HfSi [Cmcm] / DFT (LDA) (remark: doubtful) / ⟨v_F⟩: 5.224 10⁵ m/s
CuAg3 [P-6m2] / LDA+SOC (remark: doubtful) / ⟨v_F⟩: 12.01 10⁵ m/s
Ga₂InAu [P4/mmm, No. 123], same cell size and shape as AuInSn₂ / hybrid DFT (HSE06) (remark: doubtful) / ⟨v_F⟩: 9.339 10⁵ m/s
MgScIrPt [F-43m] / hybrid DFT (HSE06) / ⟨v_F⟩: 4.831 10⁵ m/s
WCo [Pm3̄m, No. 221] / DFT (r2SCAN) (remark: not the ground state; doubtful) / ⟨v_F⟩: 4.987 10⁵ m/s
Cu₂LiSr [R3̄m, No. 166] / DFT (PBEsol) / ⟨v_F⟩: 5.862 10⁵ m/s / shear modulus (VRH average): 21.06 GPa / Young's modulus (Voigt–Reuss–Hill average): 53.61 GPa / elastic tensor component C11: 78.37 GPa / elastic tensor component C12: 27.59 GPa / elastic tensor component C13: 17.90 GPa
Ag3In [Pmm2] / WC (remark: doubtful: the cells may differ in a second way, such as a distortion that only some of them made, so their differences needn't come from the stated change) / ⟨v_F⟩: 10.31 10⁵ m/s
LaTi2Zn [P4/mmm] / r2SCAN+D3(BJ)-ATM / ⟨v_F⟩: 2.848 10⁵ m/s
AgNb [P4/nmm, No. 129] / vdW-DF (remark: doubtful) / ⟨v_F⟩: 5.151 10⁵ m/s
LaTi2Ni [P4/mmm] / HISS+SOC (remark: doubtful) / ⟨v_F⟩: 2.701 10⁵ m/s
PdTi₃ [I4/mmm, No. 139] / TPSS / ⟨v_F⟩: 1.848 10⁵ m/s
InRh₂Zn [Fm3̄m, No. 225], same cell size and shape as LiRh₂In / TM (remark: doubtful) / ⟨v_F⟩: 6.860 10⁵ m/s
V2MoRu [Fm-3m], on the lattice of Nb2MoRu / DFT (r2SCAN) (remark: doubtful) / ⟨v_F⟩: 2.303 10⁵ m/s
Ba3La [Pmm2], on the lattice of Ba3Sr / DFT (r2SCAN) (remark: doubtful) / ⟨v_F⟩: 1.796 10⁵ m/s
SnRhScMg [F4̄3m, No. 216] / AM05 (remark: doubtful) / ⟨v_F⟩: 5.870 10⁵ m/s
MoAu [P21/m] / hybrid DFT (HSE06) / ⟨v_F⟩: 6.794 10⁵ m/s
Zn₂RhBa [R3̄m, No. 166] / DFT (r2SCAN) (remark: doubtful) / ⟨v_F⟩: 4.131 10⁵ m/s
Ga₂AgMo [P4/mmm, No. 123] / DFT (LDA) (remark: doubtful) / ⟨v_F⟩: 4.383 10⁵ m/s
TiYLa₂ [Pmmm, No. 47], same cell size and shape as La₂YSc / r2SCAN+SOC (remark: doubtful) / ⟨v_F⟩: 2.330 10⁵ m/s
MgScY [I4mm] / hybrid DFT (HSE06) / ⟨v_F⟩: 2.801 10⁵ m/s
AlCdIr₂ [P4/mmm, No. 123], same cell size and shape as Ir₂ZnAl / hybrid DFT (HSE06) (remark: doubtful) / ⟨v_F⟩: 10.89 10⁵ m/s
LaSr [P3̄m1, No. 164] / LDA (VWN) (remark: doubtful) / ⟨v_F⟩: 1.823 10⁵ m/s
L12 Pd₃Pt, (001) in-plane biaxial strain of -3% / DFT (PBEsol) (remark: doubtful) / ⟨v_F⟩: 2.665 10⁵ m/s
B1 ZnTe / hybrid DFT (HSE06) (remark: doubtful) / ⟨v_F⟩: 6.386 10⁵ m/s
GaZn₂ [P3̄m1, No. 164] / DFT (LDA) / ⟨v_F⟩: 12.35 10⁵ m/s
La2PdCu [Fm-3m] / DFT (r2SCAN) (remark: doubtful) / ⟨v_F⟩: 3.888 10⁵ m/s
SnAs3 [Pmm2] / DFT (PBEsol) (remark: doubtful) / ⟨v_F⟩: 5.851 10⁵ m/s
CuAu₃ [Pm3̄m, No. 221] / r2SCAN+D3(BJ) / ⟨v_F⟩: 9.031 10⁵ m/s
Ru₃W [P4/mmm, No. 123] / DFT (LDA) (remark: doubtful) / ⟨v_F⟩: 4.618 10⁵ m/s
B19 TiAu [Pmma], +0.5% biaxial strain in the (001) plane / DFT (r2SCAN) / ⟨v_F⟩: 3.652 10⁵ m/s / DOS spin polarization near E_F: 9.81 % / maximum local spin moment: 1.002 μ_B / strain energy per atom: 0.634 meV atom⁻¹ / average in-plane stress (tensile positive): 1.064 GPa; vs expt.: TiAu (Pmma): ordered moment 0.15 μB (for Ti, at 2 K, by neutron diffraction, on a polycrystal)
B2 PdMn, ε_biax = +2.4% in the (001) plane, all other strains zero / SCAN (remark: not the ground state; doubtful) / ⟨v_F⟩: 5.696 10⁵ m/s
InYAuAg [F-43m] / hybrid DFT (HSE06) (remark: doubtful) / ⟨v_F⟩: 9.147 10⁵ m/s